First-principles data

| crystal | space group | case | theory | computed direct band gap [eV] | experiment |
|---|---|---|---|---|---|
| Mg₃SSeTe | P3m1 | - | GW (G₀W₀@PBE) | 2.780 | - |
| GaAlO₃ | Cm | -2.25% biaxial strain in the (100) plane | PBE0@PBE | 5.967 | GaAlO3 (alloy, R-3c): band gap = 6.45 eV (film, XPS energy-loss onset) |